DFT results

DFT (r2SCAN) run on tetragonal B1 C1 La1 (space group #107) finished: N(E) within ~0.4 eV of EF = 0.385 states/eV per atom, mixing enthalpy with respect to I4/mmm LaC2 and I4/mmm LaB2 = -39.34 meV per atom
DFT-PBEsol run on TiNiSi4 (space group R-3m) finished: length of lattice vector a = 3.642 angstrom, lattice parameter c = 22.64 angstrom
DFT-PBEsol run on Mg2GeO4 (space group I-42d) finished: Hill-averaged shear modulus GH = 34.82 GPa, E_Hill = 90.09 GPa, elastic constant C11 = 95.66 GPa, elastic constant C12 = 72.21 GPa, elastic constant C13 = 52.20 GPa, elastic constant C33 = 110.2 GPa; vs observed: Mg2GeO4 (spinel, Fd-3m): shear modulus 110 GPa (single crystal, 298 K)
DFT-PBEsol run on ferroelectric LiNbO3 (space group #161) finished: compression modulus = 114 GPa; vs observed: bulk modulus 112 GPa
DFT-PBEsol run on monoclinic As4 Ca1 Ni4 Sr1 (space group #12), (010) face, 8.2-Å-thick slab finished: average nearest-neighbor distance ⟨dNN⟩ = 2.425 angstrom, film thickness measured between the outermost atomic centers = 6.660 angstrom, minimum distance between any two atoms = 2.276 angstrom
DFT (r2SCAN) run on LiInO2 (space group I41/amd), Zn substituting for Li, 1 in 8 finished: substitution energy = 2.86 eV
DFT (r2SCAN) run on K2CdZnBi2 (space group P-6m2) finished: volume per atom = 35.6 Å3/atom
DFT-PBE run on orthorhombic ordered Sn0.125Si0.375Ge0.5 (space group #25), In at the Si position (site 2 of 2), x_In = 16.7% finished: calculated ε(lowest unoccupied) − ε(highest occupied) = 0.000 eV
DFT-PBE run on monoclinic As2 S3 Sb2 Te3 (space group #12), (010) face, 6.0-Å-thick slab finished: average nearest-neighbor distance ⟨dNN⟩ = 2.511 angstrom, film thickness measured between the outermost atomic centers = 4.354 angstrom, minimum distance between any two atoms = 2.137 angstrom
DFT (r2SCAN) run on trigonal Se2 V1 (space group #164), atomically thin sheet, layer count 2 (remark: not the ground state; doubtful) finished: work function = 5.06 eV; vs observed: Se2 V1 (P-3m1): work function 5 eV (film, 1 layer, 300 K, synchrotron photoemission)
LAK run on herzenbergite (SnS), (010) face, 8.0-Å-thick slab finished: ionization potential (IP) = 5.22 eV; vs observed: SnS (Pnma): ionisation energy 4.71 eV (single crystal, 300 K, XPS)
DFT (r2SCAN) run on tetragonal Hf1 O4 Si1 (space group #125), (100) face, 10.1-Å-thick slab finished: ionization potential (IP) = 7.87 eV
DFT-PBEsol run on cubic As3 B4 Sb1 (space group #215) finished: volume per atom = 14.9 Å3/atom
MACE-MPA-0 (machine-learned potential) run on hexagonal La2 O9 Si3 (space group #176), B at the Si position, site fraction 1/6 finished: substitution energy = 2.93 eV
DFT (r2SCAN) run on monoclinic C1 Ge3 (space group #10), neutral C self-interstitial, supercell size: 32 atoms finished: greatest distance moved by any host atom = 1.617 angstrom
MACE-MPA-0 (machine-learned potential) run on monoclinic O4 Si1 Ti1 (space group #3) finished: compression modulus = 20 GPa
DFT (r2SCAN) run on scheelite-type YAsO4 (space group I41/a) finished: length of lattice vector a = 5.004 angstrom, lattice parameter c = 11.21 angstrom; vs observed: a = 4.982, c = 11.207 Å (single crystal, single-crystal X-ray diffraction)
DFT-PBEsol run on orthorhombic Ag1 Ga1 S1 Se1 (space group #24) finished: volume per atom = 22.7 Å3/atom
DFT (r2SCAN) run on monoclinic Ge1 Si1 Ti1 (space group #15), neutral Ge-on-Ti antisite, supercell size: 36 atoms finished: N(E) within ~0.4 eV of EF = 0.386 states/eV per atom
DFT (LDA) run on monoclinic ordered Cs0.5Na1.5O (space group #12), (100) face, 20.1-Å-thick slab finished: ionization potential (IP) = 2.68 eV
DFT (LDA) run on trigonal ordered Sn0.5Ge0.5Se2 (space group #164), Al at the Sn position, site fraction 1/4 finished: substitution energy = -0.95 eV
DFT (LDA) run on trigonal As2 Be2 Mg1 (space group #164), (11-20) face, 7.5-Å-thick slab finished: ionization potential (IP) = 5.04 eV
DFT-PBEsol run on RhCo2 (space group P-3m1), (10-10) surface, 11.3 Å film finished: net magnetization = 1.39 Bohr magnetons per atom
rVV10 run on ZrTiP2Cl2 (space group Pm) (remark: doubtful) finished: direction-averaged hole mass mh (harmonic mean) = 1.289 m_0
DFT-PBE run on orthorhombic Ge1 Ni1 Pt1 Si1 (space group #31), (100) face, 7.0-Å-thick slab finished: N(E) within ~0.2 eV of EF = 0.470 states/eV per atom
DFT-PBEsol run on rutile-type ZrO2 (space group #136), (100) face, 7.4-Å-thick slab finished: calculated min. direct gap = 3.606 eV; vs observed: bulk ZrO2 (monoclinic, P21/c): smallest direct gap 5.3 eV (electron energy loss spectroscopy)
DFT-PBE run on orthorhombic Hf1 S4 Sn1 (space group #74) finished: calculated band gap Eg = 0.35 eV
hybrid DFT (HSE06) run on c-Si, substitutional Al impurity, site fraction 1/54 (remark: doubtful) finished: total magnetization of the cell = 1 μ_B
DFT-PBE run on rock-salt ScN (space group Fm-3m), (001) surface, 20.3 Å film finished: work function = 3.59 eV
DFT-PBEsol run on hexagonal Mn3 Sn1 (space group #194), (0001) face, 6.4-Å-thick slab finished: net magnetization = 1.48 Bohr magnetons per atom
DFT-PBEsol run on tetragonal B1 Fe2 (space group #140) finished: net magnetization = 1.09 Bohr magnetons per atom; vs observed: saturation moment per atom 1.28 μB (Al2Cu type, bulk magnetic measurements)
SCAN run on w-AlN, (10-10) face, 8.1-Å-thick slab finished: conduction band minimum below the vacuum level = 2.90 eV; vs observed: AlN (P63mc): electron affinity 1.9 eV